{"compound": "ZnO", "system": "+6.75% shear strain between [0001] and [1-100]", "lab value": "unstrained ZnO (wurtzite, P63mc): band gap 3.37 eV (bulk)", "method": "HSEsol", "theoretical VBM–CBM gap [eV]": 2.3}
{"compound": "D019 Ni3In", "system": "-1.6% uniaxial strain along [1-100]", "method": "r²SCAN", "net magnetic moment μ [μ_B/atom]": 0.2}
{"compound": "VSn", "space_group": "R-3m", "method": "LDA", "volume per atom [A^3/atom]": 17}
{"compound": "InGa3As3Sb", "space_group": "Pm", "method": "optPBE-vdW", "incompressibility [GPa]": 49}
{"compound": "Pd2GeSb", "space_group": "Pmc21", "method": "HSE06", "theoretical VBM–CBM gap [eV]": 0.0}
{"compound": "PdInSn", "space_group": "P63mc", "method": "LDA", "formation energy per atom [eV atom⁻¹]": -0.3}
{"compound": "CaCu4P2", "space_group": "R-3m", "method": "MACE-MPA-0 (machine-learned potential)", "elastic stiffness c44 [GPa]": 36.74, "Poisson's ratio from the Hill-averaged bulk and shear moduli": 0.334, "longitudinal sound velocity vl (polycrystalline) [km/s]": 5.106, "transverse wave speed cT in a polycrystalline solid [km/s]": 2.548, "Debye temperature (elastic) [K]": 345.6}
{"compound": "chalcopyrite LiInS2", "lab value": "LiInS2 (Pna21): volume 22.43 Å³/atom (diffraction)", "method": "PET-OMAD-S (machine-learned potential)", "volume per atom [A^3/atom]": 22}